First-principles data

Task: estimate the HISS result for Al3 Ga4 P7 (I-4m2).
Answer: computed widest gap near the Fermi level 2.573 eV and computed gap between filled and empty levels 2.573 eV

Task: estimate the HSE06 hybrid DFT result for Y substituting for Ti in tetragonal SrTiO3 (I4/mcm) (1 in 8).
Answer: computed widest gap near the Fermi level 3.134 eV, computed gap between filled and empty levels 0.000 eV and largest spin moment on one atom 0.093 μB
In the lab, undoped SrTiO3 (perovskite, I4/mcm) shows a band gap of 3.26 eV (single crystal, 3 K, optical absorption).

Task: estimate the HSE06 hybrid DFT result for W_Mg (site 1 of 2) in Mg3V2O8 (magnesium orthovanadate) (Cmce) (1 of 6 replaced).
Answer: computed widest gap near the Fermi level 1.992 eV, computed gap between filled and empty levels 0.121 eV and net spin moment of the cell 4 μB
In the lab, undoped Mg3V2O8 (Cmce) shows an optical gap of 3.85 eV (fundamental absorption boundary, optical absorption).

Q: What does HSE06 hybrid DFT give for Li substituting for Zn (site 1 of 3) in CaZn7O8 (P3m1) (7.14% Li)?
A: The computed widest gap near the Fermi level is 2.956 eV and the computed gap between filled and empty levels is 0.000 eV.